HSE06 hybrid DFT predicts that TaGe2 [P6222] has a volume of 16.0 Å³ per atom. In experiments on it, the volume is 15.79 Å³/atom (diffraction).
r2SCAN meta-GGA gives Ta2TiMoSi4 (tantalum titanium molybdenum silicide) [Pmm2, no. 25] (-0.5% uniaxial deformation along [010]) a longest distance from Mo to its first shell of neighbours of 2.577 Å and a mean transverse strain of 0.235 %.
DFT (PBEsol) predicts that Ag4SiGeS6 [P1] has a formation energy of -0.30 eV per atom.
r2SCAN meta-GGA predicts that Y4LuP5 (yttrium lutetium phosphide) [I4/m, no. 87] (under biaxial strain of +2% in the (001) plane) has a volume of 23.3 Å³ per atom.
DFT (PBEsol) predicts that Ta2MnIn [P4/mmm] has a volume of 16.6 Å³ per atom.
LAK predicts that Al4InAs4Sb [I-4m2, no. 119] (under biaxial strain of +0.8% in the (001) plane) has a calculated smallest direct gap of 1.675 eV.
DFT (PBEsol) predicts that PdSiS [Pca21] has a lowest optical phonon at the zone centre (negative if imaginary) of 129.2 cm⁻¹.
TM gives Cd2Si (cadmium silicide) [Fm-3m, no. 225] a volume of 21.3 Å³ per atom.